First-principles data

vdW-DF2 gives IrO2 (space group P42/mnm) a lattice constant a of 4.626 Å and a unit cell dimension c of 3.255 Å. Measurements on it find a = 4.49, c = 3.14 Å (rutile).
hybrid DFT (HSE06) gives chalcopyrite AgAlS$_2$ a lattice constant a of 5.738 Å and a unit cell dimension c of 10.399 Å. Experiment gives it a = 5.707, c = 10.28 Å (chalcopyrite, 298 K).
optB88-vdW gives alpha-Sm (space group #166) a lattice constant a of 3.616 Å and a unit cell dimension c of 26.100 Å. When it is measured, a = 3.626, c = 26.18 Å (Sm type, rhombohedral, 298 K, hexagonal axes).
HSE06+D3 gives DyCuGe (space group P63mc) a lattice constant a of 4.202 Å and a unit cell dimension c of 6.957 Å. Experimentally, DyCuGe (P63mc) has a = 4.231, c = 7.179 Å (polycrystal, 300 K, powder XRD).
DFT-PBEsol predicts that CaZn2N2 (space group P-3m1) has a lattice constant a of 3.423 Å and a unit cell dimension c of 5.945 Å. In the lab, it shows a = 3.464, c = 6.01 Å (powder X-ray diffraction).
vdW-DF3-opt2 gives K3Nb2AsSe11 (space group Cc) a lattice constant a of 14.843 Å, a lattice parameter b of 12.828 Å, a unit cell dimension c of 9.858 Å and a unit-cell angle β of 100.14 deg.
r²SCAN+D3 gives PtS (space group P42/mmc) a lattice constant a of 3.472 Å and a unit cell dimension c of 6.107 Å. As measured, it has a = 3.47, c = 6.11 Å (cooperite, 298 K, X-ray diffraction).
LAK predicts that stannite Cu$_2$ZnGeSe$_4$ (space group #121) has a lattice constant a of 5.667 Å and a unit cell dimension c of 11.433 Å. When it is measured, a = 5.61 Å (reported as stannite, Cu/Zn disorder likely, X-ray diffraction).
PBE0 gives monoclinic La$_2$MgTiO$_6$ (space group #14) a lattice constant a of 5.540 Å, a lattice parameter b of 5.588 Å, a unit cell dimension c of 9.600 Å and a unit-cell angle β of 125.16 deg. Experimentally, La2MgTiO6 (P21/c) has a = 5.564 Å (powder XRD, on the paper's own axes).
MS2 gives Rb2Zn3(SeO3)4 (space group P21/c) a lattice constant a of 14.043 Å, a lattice parameter b of 7.176 Å, a unit cell dimension c of 14.845 Å and a unit-cell angle β of 95.17 deg.
optB88-vdW predicts that rhombohedral Ag$_5$IO$_6$ (space group #167) has a lattice constant a of 5.946 Å and a unit cell dimension c of 32.848 Å. Experiment gives it a = 5.937, c = 32.147 Å (diffraction).
DFT-PBEsol gives cubic Ni$_2$TaAl (space group #225) a lattice constant a of 5.920 Å. In experiments on it, a = 5.96 Å.